Computed values

[DFT (r2SCAN)] orthorhombic AsTeY (Pnma): computed energy band gap = 0.36 eV
[r2SCAN+rVV10] tetragonal CuF₂O₂Sr₂ (I4/mmm): computed energy band gap = 0.18 eV
[r2SCAN+rVV10] B2O3 (P63/m): average volume per atom = 11.0 Å³ per atom; vs experiment: B2O3 (P3121): volume 9.05 Å³/atom (diffraction)
[r2SCAN with independent particles and HSE06's gap] rhombohedral Na₄P₂Sr (R-3m), gap: HSE06, wavelength: 589, thickness: 500: spread in the absorption edge across light polarizations = 0.08 eV, absorption coefficient at 589 nm = 5.39 per μm, maximum theoretical power conversion efficiency (PCE) of a solar absorber layer 500 nm thick = 28.4 %, electronic contribution to the relative permittivity at the independent-particle level = 6.73
[DFT (PBE)] tetragonal F₇Mg₂Rb₃ (I4/mmm): total magnetic moment per atom = 0.00 μB per atom
[hybrid DFT (HSE06)] orthorhombic K₂Na₂PdSe₄ (Cmmm): computed energy band gap = 0.41 eV
[r2SCAN+rVV10] orthorhombic lithium metathiogermanate (Cmc2₁): rigidity modulus = 17 GPa, E-modulus = 45 GPa
[DFT (r2SCAN)] tetragonal O₄SbSc (I4₁/a): computed energy band gap = 3.27 eV
[DFT (r2SCAN)] HT-cuprous cyanide (remark: without LO-TO splitting): maximum zone-center phonon frequency (no LO-TO splitting) = 2201 cm⁻¹
[r2SCAN+rVV10] tetragonal AlRbS₄Si (I-4): total magnetic moment per atom = 0.00 μB per atom
[DFT (PBE)] YZr2Cu4Si4 (Immm): average volume per atom = 15.7 Å³ per atom
[DFT (r2SCAN)] triclinic BiLiO₂ (P1): E_f = -1.59 eV/atom
[hybrid DFT (HSE06)] TlCuSb2Te4 (Cmc21): computed energy band gap = 0.55 eV
[DFT (r2SCAN)] trigonal Be₂C₂Ta (P-3m1): average volume per atom = 8.6 Å³ per atom
[HSE06+D3] orthorhombic BeBrI (Cmc2₁): average volume per atom = 27.4 Å³ per atom
[r2SCAN+rVV10 with independent particles and HSE06's gap, at long wavelengths] orthorhombic BaHgSe₂ (Amm2), gap: HSE06, wavelength: 589, thickness: 500: static refractive index in the independent-particle approximation = 2.64, IPA birefringence Δn(0) in the static limit = 0.121